{"formula": "Sr₃CaN₂F₂", "sg": "R-3m, #166", "xc": "GGA-PBEsol", "remark": "without LO-TO splitting", "highest optical phonon frequency at Γ [cm-1]": 469}
{"formula": "indium vanadium oxide InVO₄", "sg": "Cmcm, #63", "case": "uniaxially strained by +0.8% along [100]", "experiment": "unstrained InVO4 (Cmcm): highest zone-centre phonon = 918 cm⁻¹ (Raman)", "xc": "r²SCAN", "remark": "without LO-TO splitting", "highest optical phonon frequency at Γ [cm-1]": 943}
{"formula": "L12 MnNi3", "sg": "Pm-3m", "case": "-2% uniaxial strain along [001]", "xc": "PET-OMat-S (machine-learned potential)", "remark": "without LO-TO splitting", "highest optical phonon frequency at Γ [cm-1]": 293}
{"formula": "SrAg5", "sg": "F-43m", "case": "at 2 GPa", "xc": "r²SCAN", "remark": "without LO-TO splitting", "highest optical phonon frequency at Γ [cm-1]": 227}